{"compound": "Hg3Cd3SSe5", "space_group": "P3m1", "method": "GGA-PBEsol", "remark": "without LO-TO splitting", "highest optical phonon frequency at Γ [cm^-1]": 257}
{"compound": "Al2AgNaS4", "space_group": "C2/m", "system": "P = 1 GPa", "method": "GLLB-SC", "calculated min. direct gap [eV]": 3.995}
{"compound": "ZnPtTaTi", "space_group": "P4mm", "method": "GGA-PBE", "remark": "doubtful: it includes the strain energy of another functional's geometry", "E_form [eV per atom]": -0.32}
{"compound": "RuWTa", "space_group": "Amm2", "method": "r²SCAN", "ρ_calc [g/cc]": 16.22, "average nearest-neighbor distance ⟨dNN⟩ [angstrom]": 2.681, "lattice constant a [angstrom]": 3.158, "unit-cell parameter b [angstrom]": 4.428, "cell length c [angstrom]": 13.64, "average distance from the Ru site to its 8 nearest neighbors [angstrom]": 2.765}
{"compound": "HfTiN2", "space_group": "P-6m2", "method": "TPSS", "density of electronic states g(E) within roughly 0.2 eV on either side of the Fermi level [states/eV per atom]": 0.283}
{"compound": "VNa3Sb2Cl2", "space_group": "Fmm2", "method": "GGA-PBE", "E_form [eV per atom]": -0.66}
{"compound": "HfZrSe4", "space_group": "P21/m", "method": "GGA-PBEsol", "E_form [eV per atom]": -1.28}
{"compound": "SrTiO3", "space_group": "P4mm", "method": "HSE06", "calculated electronic band gap [eV]": 3.24, "experiment": "SrTiO3 (perovskite): band gap = 3.2 eV (approximate value)"}
{"compound": "MnZrSi", "space_group": "Pmc21", "method": "GGA-PBE", "lattice constant a [angstrom]": 3.700, "unit-cell parameter b [angstrom]": 7.650, "cell length c [angstrom]": 6.609}
{"compound": "Nb2Hf", "space_group": "Fd-3m", "method": "r²SCAN", "density of electronic states g(E) within roughly 0.2 eV on either side of the Fermi level [states/eV per atom]": 1.855}
{"compound": "TiGeO4", "space_group": "Pnc2", "method": "MACE-MPA-0 (machine-learned potential)", "atomic volume [A^3/atom]": 10.0}
{"compound": "ordered Sn0.25Si0.75O2", "space_group": "C2", "method": "LDA+U", "harmonic average of the effective mass of holes over crystal directions [mₑ]": 2.442}
{"compound": "ordered Si0.5Ge0.5", "space_group": "Cm", "method": "HSE06@PBE", "calculated electronic band gap [eV]": 1.02, "experiment": "Si0.5Ge0.5 (alloy, amorphous): optical gap = 1.45 eV (film, hydrogenated a-Si,Ge:H, about 50 at.% Ge, glow discharge, Tauc plot)"}
{"compound": "Mg2ZnO3", "space_group": "P-3m1", "system": "+1.6% uniaxial strain along [0001]", "method": "r²SCAN", "conduction-band effective mass [mₑ]": 0.33}
{"compound": "manganese monoxide", "space_group": "R-3m", "method": "PBE0", "calculated electronic band gap [eV]": 3.62, "experiment": "MnO (Fm-3m): band gap = 4.13 eV (powder, UV-vis spectroscopy)"}
{"compound": "CdCoO3", "space_group": "Pm-3m", "method": "PW91", "density of electronic states g(E) within roughly 0.4 eV on either side of the Fermi level [states/eV per atom]": 0.675, "spin polarization near the Fermi level [%]": -74.80, "maximum atom-resolved spin moment [Bohr magnetons]": 1.809}
{"compound": "Zn3HgCdTe5", "space_group": "Cm", "system": "ε_[001] = +1%, uniaxial", "method": "GGA-PBEsol", "atomic volume [A^3/atom]": 30.4}
{"compound": "Ta2O5", "space_group": "Pmmn", "system": "-0.5% biaxial strain in the (001) plane", "method": "GGA-PBE", "strain energy [meV atom⁻¹]": 1.271, "average in-plane stress (σxx + σyy)/2 (tensile > 0) [GPa]": -2.457}
{"compound": "hafnium germanate", "space_group": "Cmmm", "system": "biaxially strained by +2% in the (001) plane, cell otherwise fixed", "method": "LAK", "calculated electronic band gap [eV]": 2.31}
{"compound": "Ag6MgCl8", "space_group": "Fm-3m", "method": "PW91", "calculated min. direct gap [eV]": 1.144}
{"compound": "ordered W0.5Mo0.5O3", "space_group": "Amm2", "method": "rev-vdW-DF2", "E_form [eV per atom]": -2.14}
{"compound": "GeSc2Te4", "space_group": "R-3m", "method": "LDA", "density of electronic states g(E) within roughly 0.2 eV on either side of the Fermi level [states/eV per atom]": 0.934}
{"compound": "Hf2LaNaO6", "space_group": "Amm2", "system": "initial symmetry: Cm (No. 8)", "method": "SevenNet-l3i5 (machine-learned potential)", "E_form [eV per atom]": -3.26}
{"compound": "Al2Ga3InP6", "space_group": "P3m1", "method": "GGA-PBEsol", "frequency of the lowest Γ-point optical mode (negative values denote imaginary frequencies) [cm^-1]": 41.08}